According to PBE, SnSO$_5$ (Pnma) (remark: doubtful) has a computed smallest direct gap of 0.335 eV. At the GLLB-SC level, ordered GaAs$_{0.25}$P$_{0.75}$ (P-43m) (+1.2% uniaxial deformation along [110]) shows a computed smallest direct gap of 1.939 eV. According to GW (G0W0@PBE), PbSi$_3$C$_4$ (P3m1) has a computed smallest direct gap of 1.837 eV. At the HSE06@PBE level, ordered Sn$_{0.5}$Ge$_{0.5}$O$_2$ (Cmmm) shows a computed smallest direct gap of 2.346 eV. At the HSE06@PBE level, zinc-blende ZnS (F-43m) (-1% biaxial strain in the (111) plane) shows a computed smallest direct gap of 3.441 eV. When unstrained ZnS (zinc blende, F-43m) is measured, the band gap is 3.68 eV (direct, bulk). At the PBEsol level, ordered SbCl$_{0.5}$Br$_{2.5}$ (Amm2) (in the Ru$_2$ClBr$_5$ lattice) shows a computed smallest direct gap of 0.869 eV. At the rSCAN level, CuScSSe (Pmm2) shows a computed smallest direct gap of 1.843 eV. At the HSE06@PBE level, CsCaBr$_3$ (P6$_3$/mmc) shows a computed smallest direct gap of 5.638 eV. According to PBEsol, cuprite Cu$_2$O (ε$_{biax}$ = +2.4% in the (001) plane, all other strains zero) has a computed smallest direct gap of 0.386 eV. Experiment gives unstrained Cu2O (cuprite, Pn-3m) a band gap of 2.1 eV. At the HSE06 level, rutile-type ZrO$_2$ (P4$_2$/mnm) shows a computed smallest direct gap of 5.288 eV. In the lab, ZrO2 (monoclinic, P21/c) shows a smallest direct gap of 5.3 eV (electron energy loss spectroscopy). At the PBE level, HfZrSn2Se8 (C2) (-1% biaxial strain in the (010) plane) shows a computed smallest direct gap of 0.864 eV. According to GFN1-xTB (tight binding), ordered Sn$_{0.125}$Si$_{0.875}$C (R3m) (under biaxial strain of +1% in the (0001) plane) has a computed smallest direct gap of 2.552 eV. According to PBE+D3(BJ), Ga5AlP5As (Cm) has a computed smallest direct gap of 0.983 eV. At the PBE level, K$_2$PdH$_4$ (I4/mmm) shows a computed smallest direct gap of 2.670 eV. According to r2SCAN, SbNb$_2$AsO$_{10}$ (Pm) (under biaxial strain of +2.4% in the (001) plane) (remark: doubtful: the gap is so narrow that the bands may be crossed or inverted) has a computed smallest direct gap of 0.429 eV. According to HSE06@PBE, cinnabar HgTe (P3121) has a computed smallest direct gap of 1.296 eV. Experimentally, HgTe (zincblende, F-43m) has a band gap of 0.0 eV (298 K, zero-gap, direct). According to HSE06@PBE, perovskite KZnF3 (Pm-3m) (-1.5% uniaxial strain along [001]) has a computed smallest direct gap of 7.936 eV. According to HSE06@PBE, ordered SnS$_{1.5}$Se$_{0.5}$ (Imm2) (ε$_{biax}$ = +1.5% in the (001) plane, all other strains zero) has a computed smallest direct gap of 1.559 eV. At the B3LYP level, ScAl$_2$N$_3$ (Cm) (in the GaAl$_2$N$_3$ lattice) shows a computed smallest direct gap of 5.561 eV. At the HSE06@PBE level, ordered Mg$_{0.5}$Zn$_{0.5}$SiAs$_2$ (I-4) (-2.4% uniaxial deformation along [110]) shows a computed smallest direct gap of 1.855 eV. According to LAK, YInGa2O6 (P-3m1) (-1.5% biaxial strain in the (0001) plane) has a computed smallest direct gap of 3.171 eV. According to HSE06, Ag$_5$Ti$_2$F$_{13}$ (C2/m) has a computed smallest direct gap of 3.575 eV. According to GW (G0W0@PBE), ordered Ge$_{0.25}$Si$_{0.75}$ (R3m) (under biaxial strain of +3% in the (0001) plane) has a computed smallest direct gap of 0.880 eV. At the revPBE level, HfSiO4 (C2) shows a computed smallest direct gap of 4.933 eV. According to HSE06, PbWO$_5$ (Amm2) has a computed smallest direct gap of 2.517 eV. According to HSE06@PBE, Li2TaNbO6 (C2) (+1% uniaxial strain along [010]) has a computed smallest direct gap of 5.875 eV. According to PBEsol, MgInAlO4 (R3m) (-1% uniaxial strain along [1-100]) has a computed smallest direct gap of 2.813 eV. At the GW (G0W0@PBEsol) level, cubic Ca$_2$Si shows a computed smallest direct gap of 1.174 eV. Measurements on Ca2Si (Pnma) find a band gap of 0.9 eV (298 K, from conductivity slope or optical absorption edge, not stated which). At the LDA level, SnHf3O8 (P3m1) (+0.8% biaxial strain in the (0001) plane) shows a computed smallest direct gap of 3.830 eV. According to HSE06, pyrite RuS2 (Pa-3) (on the lattice of NiS2) has a computed smallest direct gap of 1.958 eV. When unstrained RuS2 (Pa-3) is measured, the smallest direct gap is 1.85 eV. At the r2SCAN level, GeSi2O6 (C2) (+3% biaxial strain in the (001) plane) shows a computed smallest direct gap of 5.339 eV. According to HSE06@PBE, ordered Ge$_{1.5}$Si$_{1.5}$N$_4$ (Pm) (under biaxial strain of +0.75% in the (001) plane) has a computed smallest direct gap of 4.896 eV.